At the r²SCAN level, WAuNi2 [No. 119] shows a ΔHf of 0.24 eV per atom.
According to vdW-DF2, Sn3CdSSe3 [No. 160] (remark: doubtful: the cell's symmetry or starting geometry may have kept it from a lower structure) has a volume of 30.4 Å3/atom.
According to LDA (VWN), ordered Sr0.5Ca0.5Br [No. 166] has an electronic density of states near the Fermi level (within about 0.2 eV) of 0.618 states/eV per atom and an average vF of 3.465 10⁵ m/s.
At the MS-B86bl level, ZrPtNiZn [No. 119] shows a volume of 15.3 Å3/atom.
At the PBEsol level, AcCuTeO6 [P312] shows a maximum local spin moment of 0.930 Bohr magnetons.
At the r²SCAN level, magnetite (iron(II,III) oxide) (+1.5% strain applied along the [001] axis) (remark: without LO-TO splitting) shows a highest-frequency Γ mode without LO–TO splitting of 614 cm^-1. Measurements on unstrained Fe3O4 (magnetite, Fd-3m) find a highest zone-centre phonon of 664.9 cm⁻¹ (A1g Raman mode, Lorentzian fit, Raman spectroscopy).
At the LMBJ level, SiGe [Imm2] shows a calculated minimum direct band gap of 0.893 eV.
At the PET-MAD-S 1.6 (machine-learned potential) level, BaPbSe3 [No. 12] shows a volume of 34.1 Å3/atom.
At the r²SCAN level, IrRhPt10 [No. 12] (+3% (001) biaxial strain) shows a volume of 15.3 Å3/atom.
According to r²SCAN+rVV10, CoBi2O6 [No. 162] (+0.8% strain applied along the [0001] axis) has a volume of 12.4 Å3/atom.
At the r²SCAN+rVV10 level, NiAsS [Pmn21] shows a volume of 15.5 Å3/atom. In the lab, NiAsS (P213) shows a volume of 15.28 Å³/atom (diffraction).
At the EAM (force field) level, Mo2Ag2Cu [No. 107] (remark: doubtful: it relaxed to a cell whose proportions differ from the given one's by over 8%; without LO-TO splitting) shows a highest-frequency Γ mode without LO–TO splitting of 204 cm^-1.